{"compound": "BaGa₂Ni (112̄0)", "space_group": "R3̄m, No. 166", "system": "4.1 Å film", "method": "HSE06", "work function [eV]": 2.99}
{"compound": "Y3Zr2N4", "space_group": "P-3m1", "system": "Nb substituting for Zr, 1 in 8", "method": "HSE06", "substitution energy [eV]": 1.57}
{"compound": "Hf5S8Se2", "space_group": "P3m1", "expt.": "HfS1.6Se0.4 (alloy, P-3m1): band gap = 1.73 eV (300 K, optical absorption edge)", "method": "rVV10", "calculated widest gap near the Fermi level [eV]": 0.603, "calculated gap between filled and empty levels [eV]": 0.603}
{"compound": "Mo₅Ta₄W", "space_group": "P4/mmm, No. 123", "system": "neutral tantalum monovacancy (site 2 of 2), 40-atom cell, from the pure elements", "method": "r2SCAN", "formation energy [eV]": 5.10}
{"compound": "Al₂AsIn₃P₄ (100)", "space_group": "C2, No. 5", "system": "9.1 Å film", "method": "HSE06", "electron affinity [eV]": 3.67}
{"compound": "Co₅Pd (110)", "space_group": "P4/mmm, No. 123", "system": "3.6 Å film", "method": "WC", "density of states within about 0.2 eV of the Fermi level [states/eV per atom]": 1.133, "spin polarisation near the Fermi level [%]": -76.49, "largest spin moment on one atom [μB]": 1.906}
{"compound": "spinel MgO₄V₂", "space_group": "Fd3̄m, No. 227", "system": "ruthenium incorporated on the magnesium sublattice, 1 in 4", "method": "LDA", "remark": "not the ground state; doubtful: it includes the strain energy of another functional's geometry", "substitution energy [eV]": 6.49}
{"compound": "Ir₃Zn₇", "space_group": "C2/m, No. 12", "method": "MACE-MPA-0 (machine-learned potential)", "volume [Å³ per atom]": 14.1}
{"compound": "V6Ge2P", "space_group": "P31m", "system": "neutral Ge-on-V antisite (13-fold site), 27-atom cell", "method": "PBEsol", "density of states within about 0.4 eV of the Fermi level [states/eV per atom]": 0.842}
{"compound": "AsF₅Fr₂O", "space_group": "I4mm, No. 107", "method": "PBEsol", "electron effective mass [electron masses]": 0.70}
{"compound": "BeOsSi (110)", "space_group": "I4mm, No. 107", "system": "10.5 Å film", "method": "PBEsol+SOC", "remark": "doubtful: it includes the strain energy of another functional's geometry", "surface energy [J/m²]": 2.41}
{"compound": "Ca₂PdRh", "space_group": "Fm3̄m, No. 225", "method": "PBEsol", "density of states within about 0.4 eV of the Fermi level [states/eV per atom]": 0.404}
{"compound": "KRbZrCl4Br2", "space_group": "I-4", "method": "PBEsol", "volume [Å³ per atom]": 30.1}
{"compound": "H₂INa₃", "system": "film, in (100) orientation,, about 9 Å thick (on the ordered crystal's own axes), with Ag for the outermost Na", "method": "HISS", "ionization energy [eV]": 6.24}
{"compound": "AuIrTi", "space_group": "C2/m, No. 12", "system": "nickel incorporated on the iridium sublattice, 1 in 12", "method": "PBEsol", "substitution energy [eV]": 0.37}
{"compound": "Al₂Ir₃Mo (101)", "space_group": "P4/mmm, No. 123", "system": "13.8 Å film", "method": "LDA", "calculated band gap [eV]": 0.00}
{"compound": "SrAl4O7", "space_group": "C2/c", "system": "Te substituting for Al (site 1 of 2), 1 in 8", "method": "HSE06", "lattice constant a [Å]": 13.46, "lattice constant b [Å]": 9.273, "lattice constant c [Å]": 5.597, "mean distance from the doped site to its 4 nearest neighbours [Å]": 2.175, "change in volume per atom [%]": 4.689}
{"compound": "AlNbPd₂", "space_group": "P4/mmm, No. 123", "system": "mercury incorporated on the aluminum sublattice, 1 in 8", "method": "HSE12s", "remark": "doubtful: the average over energy may be far from the value at the Fermi level itself, and can even change the other way", "density of states within about 0.4 eV of the Fermi level [states/eV per atom]": 0.495}
{"compound": "VW", "system": "film, in (100) orientation,, about 8 Å thick, with Ti for the outermost V", "method": "PBEsol", "work function [eV]": 4.01}
{"compound": "C₂ClCsN₂Ni", "space_group": "I4/mmm, No. 139", "system": "gold incorporated on the nickel sublattice (next to 4 C), 1 in 4", "method": "WC", "largest spin moment on one atom [μB]": 1.451}
{"compound": "TaPt", "space_group": "Pmma", "system": "neutral Pt vacancy (site 1 of 2), 24-atom cell, Ta-rich", "method": "PET-MAD-S 1.6 (machine-learned potential)", "formation energy [eV]": 2.46}
{"compound": "TiVCrMn", "space_group": "P4mm", "system": "Fe substituting for Mn, 1 in 8", "method": "PBEsol", "density of states within about 0.4 eV of the Fermi level [states/eV per atom]": 1.052}
{"compound": "CNTa₄", "space_group": "C2/m, No. 12", "system": "neutral tantalum monovacancy (next to 1 C and 2 N), 36-atom cell, from the pure elements", "method": "HSE06", "remark": "doubtful: it includes the strain energy of another functional's geometry", "formation energy [eV]": 3.49}
{"compound": "Se₄Ti₃", "space_group": "P6₃/m, No. 176", "system": "gallium incorporated on the titanium sublattice, 5.56% Ga", "method": "WC", "density of states within about 0.4 eV of the Fermi level [states/eV per atom]": 0.673}
{"compound": "hexagonal moly disilicide", "system": "beryllium incorporated on the silicon sublattice, 1 in 18", "method": "rVV10", "remark": "doubtful: it includes the strain energy of another functional's geometry", "substitution energy [eV]": -0.27}
{"compound": "GaNi₄SbZr₂", "space_group": "P3̄m1, No. 164", "method": "PBEsol", "formation energy [eV per atom]": -0.62}
{"compound": "Bi₂Ni₃Te₂ (001)", "space_group": "C2/m, No. 12", "system": "11.5 Å film", "method": "r2SCAN", "surface energy [J/m²]": 0.36}
{"compound": "AsSc₅Se₅ (010)", "space_group": "C2/m, No. 12", "system": "8.1 Å film", "method": "r2SCAN", "surface energy [J/m²]": 0.52}
{"compound": "GeNiZr half-Heusler", "method": "MACE-MPA-0+D3(BJ) (machine-learned potential)", "volume [Å³ per atom]": 16.6}
{"compound": "GaPRb (010)", "space_group": "C2/m, No. 12", "system": "9.9 Å film", "method": "rMS-RPBEl", "ionization energy [eV]": 2.10}
{"compound": "HfMg₃Sc₄ (110)", "space_group": "P4/mmm, No. 123", "system": "9.1 Å film", "method": "optB88-vdW", "calculated band gap [eV]": 0.00}
{"compound": "Pd5Al2", "space_group": "C2/c", "system": "(001) surface, 3.6 Å film", "method": "r2SCAN", "remark": "doubtful", "density of states within about 0.2 eV of the Fermi level [states/eV per atom]": 0.341}